First-principles data

Within GGA-PBE, Au6DyIn in Pmm2, orthorhombic (spin-restricted) is found to have a ΔH_f of -0.40 eV atom⁻¹.

K2InGaTe4 in I-4 was studied in r²SCAN, where its magnetization M equals 0.00 Bohr magnetons per atom.

Within r2SCAN with spin-orbit coupling, CdSbTe3Tl in Cc, monoclinic is found to have a valley splitting energy at the top of the valence band with the r2SCAN meta-GGA of 39 meV.

Within r2SCAN+rVV10, Hg2S2W in P3m1, trigonal is found to have a V/N of 21.3 Å3/atom.

Within r²SCAN, AsTaZr in I4/mmm, tetragonal is found to have a ΔH_f of -0.86 eV atom⁻¹.

Within DD-r2SCANH with spin-orbit coupling, TlLuSe2 in R-3m is found to have a bandgap difference (lowest direct − fundamental, DD-r2SCANH) of 1.18 eV.

RbHgScF6 in Pmmm was studied in r2SCAN+rVV10, where its magnetization M equals 0.00 Bohr magnetons per atom.

Ba5C2O10Sr in P2_1, monoclinic was studied in r²SCAN, where its V/N equals 15.7 Å3/atom.

B3CoMo3 in Cmcm, orthorhombic was studied in r²SCAN, where its ΔH_f equals -0.48 eV atom⁻¹.

Within r²SCAN, BiLi5O4 in P-1, triclinic is found to have a magnetization M of 0.00 Bohr magnetons per atom.

Within r2SCAN+rVV10, F3MnO in P4_2/mnm, tetragonal is found to have a ΔH_f of -2.02 eV atom⁻¹.

MgI2 in Pbcn was studied in r2SCAN+rVV10, where its V/N equals 33.4 Å3/atom. Measurements on MgI2 (P-3m1) find a volume of 34.18 Å³/atom (150 K, diffraction).